First-principles data

Compound & Space group & System & experiment & Method & Remark & Result \\
\hline
negatively charged NV center in diamond with back-site silicon & - & - & - & PBE spin-spin tensor & - & ZFS parameter D 2752 MHz; E 93.0 MHz \\
HF with O=C(O)C(Cl)(Cl)Cl at 220 °C and 1500 Pa & - & - & - & PySCF (B3LYP, small basis) & the pressure is the additive's, beside 1,000 Pa of HF & helper-assisted transition-state energy on nitride -0.42 eV; fractional contribution of the additive to the nitride etch rate 0.47; transition state energy on oxide with the additive 0.03 eV; log10 of the nitride etch rate in nm/min -2.24; log10 selectivity towards nitride 2.32 \\
cubic YHO & F$\bar{4}$3m, cubic & - & - & PBEsol, at the ground state's structure & - & predicted Ce³⁺ 5d level position below the host CBM 0.60 eV \\
RbBiCo2O6 & R-3 & - & - & r²SCAN & - & V/N 16 Å3/atom \\
Li3AlSe3 & P1 & - & - & r2SCAN+rVV10 & - & enthalpy of formation -1.3 eV per atom \\
CClI(CH$_{3}$)(CN) model & - & - & - & VASP (PBE-MBD) & - & lattice energy of the crystal (U$_{L}$) 60.0 kJ/mol; volume per mole 92.8 cm³/mol \\
CuSe2 & Pnnm & - & volume 19.43 Å³/atom (diffraction) & r²SCAN & - & V/N 20 Å3/atom \\
BaCu$_{2}$ intermetallic & Fd$\bar{3}$m, cubic & (1 1 0) facet & - & GGA-PBE & - & surface energy per unit area 0.1 J/m² \\
GaSb at +1.6% strain & - & - & - & golden rule on k·p from HSE with spin-orbit coupling, exact exchange interpolated by composition & - & radiative recombination coefficient B 2.38 10⁻¹⁰ cm³/s \\
CuScO2, doped with 10^19.85 cm⁻³ Mg, grown at 1100 °C with anion share 0.7 and copper share 1 & - & - & - & VASP (PBEsol with hybrid band edges) & - & log10 of the hole concentration in cm⁻³ 17.26; supersaturation (μ − μ$_{sat}$) -0.420 eV \\
LiPO$_{3}$ & Ama2, orthorhombic & - & - & r2SCAN+rVV10 & - & net spin moment 0.0 μ_B/atom \\
phosphorus-doped ZnTe (10^15.4 cm⁻³) codoped with chlorine (10^16 cm⁻³) and grown at T = 475 °C with anion share 0.45 & - & - & - & our DFT code (r2SCAN) & - & log10 of the hole concentration in cm⁻³ 16.45; acceptor level E$_{A}$ 0.0447 eV; decimal logarithm of the compensation charge density in cm⁻³ 16; supersaturation (μ − μ$_{sat}$) 0.255 eV \\